With r2SCAN+rVV10, we obtain for triclinic Au2CoTe5 [P-1] a crystallographic density Dx of 8.71 g/cc, a decomposition energy (negative if stable) of 24 meV atom⁻¹, a cohesion energy of 3.24 eV per atom and a Fermi-level density of states of 0.25 per eV per atom.
With GGA-PBEsol, we obtain for rhombohedral CrBeN2 [R3m] a K0 of 293 GPa.
With r2SCAN meta-GGA, we obtain for Ge2WO5 [P-1] an E_form of -1.76 eV per atom.
With r2SCAN meta-GGA, we obtain for monoclinic NiP2Se7 [C2] an average volume per atom of 27.9 Å³ per atom.
Calculations on perovskite IrSrO3 [Pnma] with r2SCAN meta-GGA yield a net spin moment of 0.20 μB per atom.
Calculations on cubic LiBr (lithium bromide) [F-43m] with HSE06 hybrid DFT yield a calculated lowest direct bandgap of 6.23 eV. Experimentally, LiBr (Fm-3m) has a band gap of 7.6 eV.
With r2SCAN+rVV10, we obtain for the (01-15) rhombohedral Sr2Sb2Te3 surface [R-3m] a surface energy per unit area of 0.35 J/m².
Calculations on cubic Al8BeCu23 [Fm-3m] with r2SCAN meta-GGA yield a shear modulus G of 37.1 GPa and an E of 103 GPa.
With r2SCAN meta-GGA, we obtain for tetragonal CoFe2Mn [I4/mmm] a crystallographic density Dx of 7.98 g/cc, a decomposition energy (negative if stable) of 195 meV atom⁻¹, a cohesion energy of 4.28 eV per atom and a Fermi-level density of states of 0.53 per eV per atom.
With r2SCAN+rVV10, we obtain for MgGaBi [P3m1] a net spin moment of 0.00 μB per atom.
Calculations on monoclinic TiHf2N2 [C2/m] with r2SCAN meta-GGA yield a net spin moment of 0.00 μB per atom.
With a fit to the RPA's screening (on r2SCAN's bands), we obtain for ilmenite sodium antimonate an inverse screening radius of 1.38 Å⁻¹.